DFT results

V2SeS (P-6m2) by PBE => density of states within about 0.2 eV of the Fermi energy 0.860 states/eV per atom, avg. Fermi velocity vF 3.053 10⁵ m/s
ordered W0.5Mo0.5S2, sheet, biaxial strain ε∥ = +0.75% by HSE06 => CBM depth below vacuum 4.0 eV
zinc silicon nitride (ZnSiN2) (#156) by PBE => computed lowest direct band-gap energy E_dir 0.610 eV
Co2NiSi6 (#139), (100) biaxial strain, ε = -1% by PBE => computed bandgap 0.0 eV
ordered Zr0.25Ti0.75O2 (#8), at 10 GPa by PBEsol => computed lowest direct band-gap energy E_dir 3.086 eV
Si2GeO6 (#5), (001) biaxial strain, ε = +3% by PET-MAD-S 1.6 (machine-learned potential) => energy relative to the unstrained structure 5.866 meV/atom, avg. in-plane stress (+ = tension) 2.347 GPa
hafnium diselenide (HfSe2), sheet, biaxial strain ε∥ = +2% by PBE+SOC => CBM depth below vacuum 4.9 eV
NbN (Fm-3m) by PBE+SOC => incompressibility 308 GPa [experiment: bulk modulus = 292 GPa (single crystal, from measured single-crystal elastic constants)]